DFT results

With MGGAC, we obtain for the (11-20) surface of CeTi2O6 [P-31m] (10.1 Å film) a computed smallest direct gap of 2.121 eV. When bulk CeTi2O6 (C2/m) is measured, the band gap is 2.7 eV. Calculations on a two-dimensional (2D) nanosheet of plumboselite (Pb3SeO5) [#36] (layer count 1) with HISS yield a computed smallest direct gap of 4.534 eV. Calculations on the (100) surface of HgZn2S2Te [Imm2] (6.0 Å film) with HISS+SOC yield a computed smallest direct gap of 2.796 eV. Calculations on the (110) surface of AgHS [#40] (6.5 Å thick layer) with HSE12s yield a computed smallest direct gap of 3.433 eV. With DFT-PBEsol, we obtain for the (110) surface of CaSrGe [#216] (13.0 Å thick layer) (remark: doubtful: the gap is so narrow that the bands may be crossed or inverted) a computed smallest direct gap of 0.236 eV. Calculations on CdNa2STe [#156] with DFT-PBEsol yield a computed smallest direct gap of 1.330 eV. With HSE12s, we obtain for the (001) surface of NbO2 (niobium dioxide) [#14] (10.1 Å thick layer) a computed smallest direct gap of 1.518 eV. With DFT-r2SCAN, we obtain for the (11-20) surface of CaSrNF [#160] (9.0 Å thick layer) a computed smallest direct gap of 1.032 eV. Calculations on the (001) surface of Mg2Si [Pnma] (4.0 Å film) with HISS yield a computed smallest direct gap of 0.407 eV. In the lab, bulk Mg2Si (Fm-3m) shows a smallest direct gap of 2.17 eV (roughly, at 77 K, by reflectivity). Calculations on the (010) surface of La5PAs4 [#71] (12.2 Å thick layer) with DFT-HSE06 (remark: doubtful: the gap is so narrow that the bands may be crossed or inverted) yield a computed smallest direct gap of 0.131 eV. Calculations on the (010) surface of ZnMg3O4 [#8] (6.6 Å thick layer) with DFT-HSE06 yield a computed smallest direct gap of 4.107 eV. Calculations on the (11-20) surface of SrSn2As2 [R-3m] (4.2 Å film) with HISS+SOC yield a computed smallest direct gap of 0.508 eV. With HISS, we obtain for the (10-11) surface of Li2ZrF6 [P-31m] (9.5 Å film) a computed smallest direct gap of 9.691 eV. With DFT-r2SCAN, we obtain for the (100) surface of SrHF (strontium hydride fluoride) [#129] (14.3 Å thick layer) a computed smallest direct gap of 3.506 eV. Calculations on the (100) surface of AlCsH2 [#63] (8.9 Å thick layer) with N12-SX yield a computed smallest direct gap of 0.539 eV. Calculations on the (110) surface of CsBr2 [I4/mmm] (13.8 Å film) with sX-LDA yield a computed smallest direct gap of 2.943 eV.